## NaAlH4 (I41/a), -4.5% biaxial strain in the (001) plane, other dimensions held
GW (G₀W₀@PBE) results
calculated VBM–CBM gap: 6.78 eV

## AlPbTe (R-3m), with the lattice vectors of GaPbTe
LDA results
calculated VBM–CBM gap: 0.00 eV

## LaRh3B (Pm-3m), +2.25% uniaxial strain along [001]
revPBE results
calculated VBM–CBM gap: 0.00 eV
lab value: unstrained LaRh3B (Pm-3m): band gap 0 eV (a metal, no gap)

## Sc2InN3 (P-3m1)
PBE results
calculated VBM–CBM gap: 1.03 eV

## CaH2O2 (P-3m1), +1.5% biaxial strain in the (0001) plane, other dimensions held
PBE+D3(BJ) results
calculated VBM–CBM gap: 4.17 eV

## Ga3Al2N2As3 (Imm2)
PBE+D3(BJ) results
calculated VBM–CBM gap: 0.00 eV

## GaScAl2O6 (R3), -2% biaxial strain in the (0001) plane
PBEsol results
calculated VBM–CBM gap: 4.95 eV

## wurtzite boron nitride
PBE results
calculated VBM–CBM gap: 5.31 eV
lab value: BN (hexagonal, P63/mmc): band gap 5.8 eV (direct)

## sphalerite zinc telluride, (001) in-plane biaxial strain of +1.5%, no out-of-plane cell relaxation
HSE06 results
calculated VBM–CBM gap: 1.79 eV
lab value: unstrained ZnTe (sphalerite, F-43m): band gap 2.2 eV

## KScPb2O6 (Amm2), at 4 GPa
PW91 results
calculated VBM–CBM gap: 0.00 eV

## NbW2MoS8 (P3m1), pressure: 4 GPa
rVV10 results
calculated VBM–CBM gap: 0.00 eV

## Ba2ZrTiO6 (P4/mmm), (110) in-plane biaxial strain of +3%, no out-of-plane cell relaxation
PBE0 results
calculated VBM–CBM gap: 4.09 eV
lab value: unstrained Ba2ZrTiO6 (alloy, Pm-3m): band gap 3.3 eV (diffuse reflectance)

## hafnium titanate (Pmmn), with the lattice vectors of HfZrO4
HSE06 results
calculated VBM–CBM gap: 3.37 eV
lab value: HfTiO4 (orthorhombic, Pbcn): optical gap 3.42 eV (film, as deposited, indirect allowed transition, XPS Hf:Ti 0.48:0.52, optical absorption)

## Ba2ZrTe4 (I4/mmm)
PBEsol results
calculated VBM–CBM gap: 0.00 eV

## HfZr2NbO8 (Pmm2), +1.6% axial strain along [001] at fixed cross-section
PBE results
calculated VBM–CBM gap: 0.00 eV

## InB5N6 (R32)
HSE06@PBE results
calculated VBM–CBM gap: 4.54 eV

## Ba2ZrTiS6 (P-3m1)
rev-vdW-DF2 results
calculated VBM–CBM gap: 0.00 eV

## ZrNb3Si4 (Pm)
PBEsol results
calculated VBM–CBM gap: 0.00 eV

## GaAl3N4 (P-43m)
HSE06 results
calculated VBM–CBM gap: 4.68 eV
lab value: Al0.75Ga0.25N (alloy, wurtzite, P63mc): band gap 5.25 eV (film, 300 K, deep-UV photoluminescence)

## KPb2Br5 (I4/mcm)
HSE06@PBE results
calculated VBM–CBM gap: 3.83 eV
lab value: KPb2Br5 (monoclinic, P21/c): optical gap 3.46 eV (optical absorption edge)

## stannite-type Cu2HgSnSe4
HSE06 results
calculated VBM–CBM gap: 0.28 eV
lab value: band gap 0.17 eV (stannite, 300 K, direct)

## Pd3Au3Sb2 (R-3m)
PBE results
calculated VBM–CBM gap: 0.00 eV

## Cs4SeS4 (P-43m), biaxial ε_∥ = +3%, (111) plane
HSE06@PBE results
calculated VBM–CBM gap: 1.98 eV

## 8H-carborundum, uniaxially strained by +0.8% along [1-100]
GFN1-xTB (tight binding) results
calculated VBM–CBM gap: 2.12 eV
lab value: unstrained SiC (8H, P63mc): band gap 2.86 eV (indirect, exciton gap)